First-principles data

crystal & space group & case & method & remark & result & measured \\
\hline
GeSi5 & P3m1 & -1% biaxial strain in the (0001) plane & DFT (PBE) & - & mean electron mass 0.30 m_e & - \\
TiPtS2Se2 & P-3m1 & +2% biaxial strain in the (0001) plane & rev-vdW-DF2 & - & energy relative to the unstrained cell 7.018 meV/atom; mean in-plane stress, positive in tension 2.787 GPa & - \\
InGa3Al4N8 & Cm & +1% uniaxial strain along [001] & PET-OMAD-S (machine-learned potential) & - & volume 11.5 Å³/atom & - \\
AuAl2Bi2 & C2/c & -1% uniaxial strain along [001] & DFT (PBEsol) & - & density of states within about 0.2 eV of the Fermi level 0.343 states/eV per atom; energy relative to the unstrained cell 0.553 meV/atom; uniaxial stress, positive in tension -0.915 GPa & - \\
O1-NiO2 & P-3m1 & - & PBE+D3(BJ) & - & lattice constant a 2.818 Å; density 4.985 g/cm³; mean distance to the nearest neighbour 1.881 Å; shortest distance from O to its first shell of neighbours 1.881 Å; longest distance from O to its first shell of neighbours 1.881 Å & - \\
SrAuMnAs2 & I-4m2 & +5.4% shear strain between [001] and [100] & DFT (PBEsol) & - & net moment 0.80 μB/atom & - \\
NbSSe & P-3m1 & on the lattice of MoSSe & PBE+D3(BJ) & - & bulk modulus 56 GPa & - \\
InSc3N4 & P-6m2 & - & PET-MAD-S 1.6 (machine-learned potential) & - & energy of formation -1.57 eV/atom & - \\
Al4TeSe2S & P3m1 & +0.8% uniaxial strain along [1-100] & DFT-LDA & - & mean electron mass 0.45 m_e & - \\
TaW3Mo2 & Cm & -2% uniaxial strain along [010] & DFT-LDA & - & theoretical band gap 0.00 eV & - \\
monoclinic InGaO3 & C2/m & - & DFT (PBEsol) & - & lattice constant a 13.00 Å; lattice constant b 3.233 Å; lattice constant c 6.016 Å; density 6.242 g/cm³; mean distance to the nearest neighbour 1.902 Å; β of the conventional cell 101.8 ° & - \\
Sc2TlP3 & P-6m2 & - & DFT (PBEsol) & - & energy of formation -0.71 eV/atom & - \\
NbReS2Se2 & P3m1 & - & optB88-vdW & - & net moment 0.00 μB/atom & - \\
TiRuTe & F-43m & +1.5% biaxial strain in the (111) plane & r2SCAN meta-GGA & - & volume 19.3 Å³/atom & - \\
TlGaS2 & - & sheet & DFT-LDA & doubtful & electron affinity 5.44 eV & - \\
TiMo4Cr3N8 & P3m1 & -1.5% biaxial strain in the (0001) plane & DFT (PBEsol) & - & theoretical band gap 0.00 eV & - \\
YSc2Ga2N5 & Imm2 & - & r2SCAN+rVV10+SOC & - & mean electron mass 0.36 m_e & - \\
Ta3VO10 & Pm & - & GLLB-SC & doubtful & mean electron mass 2.81 m_e & - \\
Fe3CoNi8 & P2/m & - & EAM (force field) & - & volume 11.1 Å³/atom & - \\
cubic silver oxide & Pn-3m & - & r2SCAN meta-GGA & without LO-TO splitting & top optical phonon 549 cm-1 & highest zone-centre phonon 540 cm⁻¹ (powder, 300 K, far-infrared absorption) \\
ScTiO3 & R-3c & on the lattice of ScYO3 & PW91 & - & theoretical band gap 0.00 eV & - \\
MoGeC2 & P3m1 & - & r2SCAN meta-GGA & - & volume 12.4 Å³/atom & - \\
wurtzite cadmium oxide & - & - & DFT (PBEsol) & - & lowest optical phonon at the zone centre (negative if imaginary) 55.02 cm⁻¹ & - \\
Mg4ZrSnO8 & P2/m & +4.5% biaxial strain in the (001) plane & rigid-ion Morse (force field) & - & energy relative to the unstrained cell 22.33 meV/atom; mean in-plane stress, positive in tension 5.150 GPa & - \\